Computed values

rhombohedral MnCoFe2 (space group R-3m, No. 166) was studied in LAK (remark: doubtful: it includes the strain energy of another functional's geometry), where its formation energy per atom equals 0.52 eV atom⁻¹.
Within PET-OMat-S (machine-learned potential), tetragonal ordered W0.5Mo0.5O3 (space group P4/n, No. 85) (-0.75% uniaxial strain along [100]) is found to have a strain energy of 0.347 meV/atom and a longitudinal stress in uniaxial tension (+) or compression (−) of -1.048 GPa.
rhombohedral Ga7PAs6 (space group R3m, No. 160) (-1.2% biaxial strain in the (0001) plane) was studied in PET-MAD-S 1.6 (machine-learned potential), where its atomic volume equals 22.0 A^3/atom.
Within DFT (LDA), cubic NiCoCu2 (space group Fm-3m, No. 225) (at 6 GPa) is found to have a net magnetic moment μ of 0.42 μB per atom.
orthorhombic ordered Mg0.25Zn0.75O (space group Amm2, No. 38) (-3.6% uniaxial strain along [010], other dimensions held) was studied in HSE06@PBE, where its theoretical band gap Eg equals 3.05 eV. Measurements on Mg0.25Zn0.75O (alloy, wurtzite, P63mc) find a band gap of 3.8 eV (film, 300 K, optical absorption).
trigonal titanium(IV) oxide (TiO2) (space group P3121, No. 152) was studied in rSCAN, where its atomic volume equals 19.7 A^3/atom. As measured, TiO2 (P42/mnm) has a volume of 10.39 Å³/atom (300 K, diffraction).
Tb2BiO2 (space group I4/mmm) (+3% biaxial strain in the (100) plane) was studied in DFT (r2SCAN), where its D(E) averaged from about 0.2 eV below to about 0.2 eV above EF equals 0.524 states/eV per atom, its spin polarization P close to the Fermi level equals -76.42 % and its maximum spin magnetic moment on a single atom equals 5.786 μ_B.
tetragonal MoW2VSi8 (space group P4/mmm, No. 123) was studied in DFT (LDA), where its formation energy per atom equals -0.49 eV atom⁻¹.
anti-La2O3-type Mg3Sb2 was studied in DFT (LDA), where its atomic volume equals 25.4 A^3/atom. In experiments on it, the volume is 26.18 Å³/atom (diffraction).
Within DFT (r2SCAN), cubic nickel sulphide (NiS) (space group Fm-3m, No. 225) is found to have a DOS at the Fermi level of 0.617 states/eV per atom and a ⟨vF⟩ of 7.178 10⁵ m/s.
monoclinic ordered Ta0.25Nb0.75S2 (space group P2/m, No. 10) was studied in DFT (r2SCAN), where its theoretical band gap Eg equals 0.00 eV.
Ga4Al2PAs5 (space group Cm) was studied in GFN1-xTB (tight binding), where its softest optical mode frequency at q = 0 (negative if unstable) equals 44.84 cm-1.
Within DFT (LDA), rhombohedral ordered Ge0.2Si0.8C (space group R3m, No. 160) (+1.5% biaxial strain in the (0001) plane) is found to have an effective mass of electrons of 0.32 mₑ.
tetragonal AlScBi2O6 (space group P4/mmm, No. 123) was studied in DFT-PBEsol, where its formation energy per atom equals -2.13 eV atom⁻¹.
L10 NiFe (space group P4/mmm) (+3.6% shear strain between [110] and [001]) was studied in DFT (r2SCAN), where its net magnetic moment μ equals 1.75 μB per atom. In experiments on unstrained Fe0.5Ni0.5 (alloy, Fm-3m), the saturation moment per atom is 1.56 μB (single crystal, 300 K, disordered, volume magnetization).
Within DFT-PBEsol, a two-dimensional crystal of In6TeS5 (-0.75% uniaxial strain along a shortest lattice vector) is found to have a nearest-neighbor distance averaged over all atoms of 2.539 angstrom, a distance between the outermost atomic planes of 5.515 angstrom, a shortest center-to-vertex distance in the S coordination polyhedron of 2.505 angstrom, a maximum distance from S to its first-shell neighbors of 2.529 angstrom and a resulting in-plane strain in the transverse direction of 0.223 %.